WC gives Ti2N2S (I4/mmm) (on the lattice of Hf2N2S) a lowest zone-center optical phonon frequency (negative if imaginary) of -148.4 1/cm.
hybrid DFT (HSE06) predicts that K3Cu3P2 (R-3m) has a volume of 23.9 Å³/atom. Experiment gives it a volume of 23.53 Å³/atom (diffraction).